Simulation summary

Experimentally, unstrained BN (F-43m) has a volume of 5.91 Å³/atom (diffraction). Calculations on boron nitride (space group #42) (-2.4% uniaxial strain parallel to [100]) with DFT-LDA yield a volume of 8.7 Å³/atom.

With GFN1-xTB (tight binding), we obtain for SnGe (space group #44) ((100) biaxial strain, ε = +2.4%) an energy relative to the unstrained cell of 6.884 meV/atom and a mean in-plane stress, positive in tension of 1.851 GPa.

As measured, PbTiO3 (Pm-3m) has a = 3.961 Å (cubic perovskite). As measured, PbTiO3 (P4mm) has a density of 7.9 g/cm³ (single crystal). Calculations on cubic PbTiO3 (space group Pm-3m) (started as Pm-3m) with GGA-PBE yield a lattice constant a of 3.967 Å, a density of 8.060 g/cm³, a mean distance to the nearest neighbour of 2.148 Å and a shortest distance from Pb to another atom of 2.805 Å.

With r²SCAN+SOC, we obtain for LiNbO3-type lithium tantalate (+0.8% uniaxial strain parallel to [0001]) an energy relative to the unstrained cell of 0.499 meV/atom and a uniaxial stress, positive in tension of 1.894 GPa.